Simulation summary

Within r2SCAN, stannite-type CZGSe is found to have a V/N of 21.8 A^3/atom. As measured, it has a volume of 21.73 Å³/atom (diffraction).